With r2SCAN+SOC, we obtain for HgMnTe2 (space group R3m) a μ_orb of Hg (spins ∥ c) of 0.003 Bohr magnetons and an orbital contribution to the Hg magnetic moment with spins oriented along the a axis of 0.006 Bohr magnetons.
Calculations on Ca3Sc2Ge3O12 (space group Ia-3d) (at 300 K) with r²SCAN yield a lattice contribution to the thermal conductivity of 5.4 W/m-K, a lattice thermal conductivity κl in the absence of isotopic disorder of 5.5 W/m-K, a κph with boundary scattering for 100 nm grains of 3.7 W/m-K, a lattice thermal diffusivity of 2.1 mm²/s, a constant-volume heat capacity of 2.54 MJ/(m³ K) and a heat-capacity-weighted relative anharmonic linewidth (% of phonon frequency) of 1.4.
With r2SCAN with HSE06 band edges, we obtain for a substitutional Mn impurity at the Rh site (Mn(Rh)) in Rh2O3 (space group Pbcn) (in the growth limit that most favours this defect) (remark: further charges may be stable) a formation energy in the +1 charge state with the Fermi level at the valence band maximum of -0.73 eV and a formation energy in the 0 charge state with the Fermi level at the valence band maximum of 0.48 eV.
Calculations on NaZnAs (space group P4/nmm) with HSE06+SOC yield an intrinsic S at T = 600 K (DOS scattering model) of -927 μV/K and an intrinsic S at T = 900 K (DOS scattering model) of -608 μV/K.
With r2SCAN+SOC, we obtain for SnMn3Nb2 (space group P63/mmc) a magnetic anisotropy energy (MAE) of 0.087 meV per magnetic atom.
Calculations on Nb3HfMg2N6 (space group C2/m) with r²SCAN yield a daylight transmittance of a 10 nm film of 50 %.
Calculations on Mn5CaO7 (space group P21/m) with r2SCAN+U yield a largest local spin moment inside an integration sphere of 4.14 Bohr magnetons and an energy change from the most favourable altermagnetic order to the most favourable competing order of -16 meV per magnetic atom.
With HSE, we obtain for antisite Sn on the Zn sublattice (Sn(Zn)) in SnZnCu2S4 (space group I-42m) (remark: further charges may be stable) a transition level ε(+/2+) measured from the VBM of 0.49 eV, a transition level ε(+/2+) measured down from the CBM of 0.67 eV, a transition level ε(0/+) measured from the VBM of 0.64 eV and a transition level ε(0/+) measured down from the CBM of 0.51 eV.
With r²SCAN, we obtain for NiCe2Se4 (space group P21/m) an average Bader charge of Ce of 1.79 e, an average Bader charge of Ni of 0.29 e and an average Bader charge of Se of -0.97 e.
Calculations on the 193Ir nuclear gamma resonance (NGR) spectrum of SnIrY3 (space group Cmcm) with r²SCAN yield a nuclear quadrupole splitting of Ir of 1.97 mm/s, a principal EFG component Vzz at the Ir site of 12.1 ×10²¹ V/m² and an asymmetry parameter η of the Ir EFG tensor of 0.55.
Calculations on PbI2 on ZrNI with r2SCAN+rVV10 with HSE06 band edges yield a conduction-band offset (PbI2 minus ZrNI) of -0.116 eV.
With vdW-DF-cx, we obtain for pyrochlore Re2Cd2O7 a cell volume per atom of 12.2 Å³ per atom. Experiment gives Re2Cd2O7 (Fd-3m) a volume of 12.13 Å³/atom (diffraction).
With r²SCAN, we obtain for Ta2RuPt (space group I4/mmm) a magnitude of CQ(Ru) of 7.43 MHz, a frequency of the uppermost Ru NQR line of 2.23 MHz, a principal EFG component Vzz at the Pt site of 6.03 ×10²¹ V/m² and an asymmetry parameter η of the Pt EFG tensor of 0.00.
Calculations on antisite Bi on the Sb sublattice (Bi(Sb)) in BiBaSbO6 (space group P-31c) (host decomposition products as atomic reservoirs) with r2SCAN with HSE06 band edges yield a formation energy in the 0 charge state with the Fermi level at the valence band maximum of 0.02 eV.
Calculations on AlCoFe2 (space group P4mm) with r2SCAN+SOC yield a magnetic anisotropy constant K of -1.00 MJ/m³ and a magnetic anisotropy energy (MAE) of -0.098 meV per magnetic atom.
With DD-RSH-CAM, we obtain for antisite Zn on the Sb sublattice (Zn(Sb)) in ZnBa2Sb2 (space group Ibam) a transition level ε(+/2+) measured from the VBM of 0.16 eV, a transition level ε(+/2+) measured down from the CBM of 0.70 eV, a transition level ε(0/+) measured from the VBM of 0.61 eV, a transition level ε(0/+) measured down from the CBM of 0.26 eV, a transition level ε(−/0) measured from the VBM of 0.75 eV and a transition level ε(−/0) measured down from the CBM of 0.12 eV.